Calculated properties

When ferroelectric sodium nitrite is calculated with LDA, the conduction-band effective mass is 2.40 m_0. We ran LDA on MoZrN2 (P-6m2) and found that its DOS near E_F (about ±0.2 eV) is 0.275 states/eV per atom. When In2AuPd2Ag (P3m1) is calculated with MACE-MPA-0 (machine-learned potential), the average volume per atom is 18.0 Å³/atom. When GeSi3 (P2/m) (+2.4% biaxial strain in the (001) plane, other dimensions held) is calculated with HSE06@PBE (remark: doubtful: a single step from semilocal orbitals may not be sound here), the theoretical E_g (direct) is 0.724 eV. When Cr4CdSrO8 (Immm) is calculated with PBE+U, the highest spin moment of any atom is 2.950 μ_B. We ran r2SCAN+rVV10 on SnPbSSe (Amm2) (-3% strain applied along the [100] axis) and found that its hole effective mass (harmonic mean over directions) is 0.158 m_0, its energy relative to the unstrained structure is 4.594 meV/atom and its uniaxial stress σ (positive in tension) is -1.841 GPa. When Al2GaInN4 (I-4) (pressurized to 5 GPa) is calculated with PBEsol (remark: without LO-TO splitting), the highest-frequency Γ mode without LO–TO splitting is 732 1/cm. When an isolated sheet of SnSSe is calculated with PBEsol (remark: doubtful: the gap is so narrow that the bands may be crossed or inverted), the theoretical energy gap is 0.12 eV. When Sr2H2ClBr (P4mm) (-1.6% strain applied along the [100] axis) is calculated with PET-MAD-S 1.6+D3(BJ) (machine-learned potential), the average volume per atom is 20.3 Å³/atom. When TaNb7P8 (Fmm2) is calculated with PBEsol, the average volume per atom is 15.6 Å³/atom. We ran LDA on BiNb (I4_1md) and found that its minimum optical phonon frequency ω_min at the Γ point (imaginary modes negative) is 87.31 1/cm. When WZrSi4 (F222) is calculated with LDA, the DOS near E_F (about ±0.2 eV) is 0.296 states/eV per atom. We ran PBEsol on Ni3Te2 (P21/m) (-0.5% biaxial strain in the (001) plane) and found that its distance from nickel to the furthest atom in its first coordination sphere is 2.691 Å and its strain perpendicular to the (001) plane is 0.423 %. When Pb2ZrSnO6 (Pmm2) (-1.5% uniaxial strain along [100]) is calculated with mBJ, the hole effective mass (harmonic mean over directions) is 0.946 m_0. When Al6WTi (P4/mmm) (ε_biax = -0.8% in the (001) plane) is calculated with PW91, the DOS near E_F (about ±0.2 eV) is 0.335 states/eV per atom, the energy relative to the unstrained structure is 1.981 meV/atom and the average in-plane normal stress (+ tensile, − compressive) is -2.512 GPa. We ran PBEsol on HfPbAg2S4 (C2/m) and found that its hole effective mass (harmonic mean over directions) is 0.225 m_0. In experiments on unstrained PtSn4 (Ccce), the volume is 23.39 Å³/atom (diffraction). We ran MACE-MPA-0 (machine-learned potential) on PtSn4 (Ccce) (+0.75% biaxial strain in the (001) plane) and found that its average volume per atom is 24.7 Å³/atom. We ran PBE on In8As5Sb3 (Pm) and found that its avg. NN distance at the As site (4 neighbors) is 2.713 Å. When an isolated sheet of platinum disulfide is calculated with PBE, the CBM depth below vacuum is 4.59 eV. When HfSSe (P3m1) is calculated with PBE+D3(BJ), the bulk modulus B_0 is 38 GPa. When Zn3MgO4 (P3m1) (-2% strain applied along the [0001] axis) is calculated with PBEsol, the energy relative to the unstrained structure is 1.924 meV/atom and the uniaxial stress σ (positive in tension) is -2.366 GPa. We ran r2SCAN on an isolated sheet of cobalt chloride (uniaxial strain of -0.75% parallel to the shortest primitive vector) and found that its minimum optical phonon frequency ω_min at the Γ point (imaginary modes negative) is 157.9 1/cm. Experiment gives PbTiO3 (macedonite, P4mm) a formation enthalpy of -1198.7 kJ/mol (298.15 K). When cubic perovskite lead titanate (relaxed from Pm-3m) is calculated with SevenNet-l3i5 (machine-learned potential), the formation enthalpy is -2.29 eV/atom. When NiIrSi4 (R-3m) (pressurized to 2.5 GPa) is calculated with MACE-MPA-0 (machine-learned potential), the average volume per atom is 14.3 Å³/atom.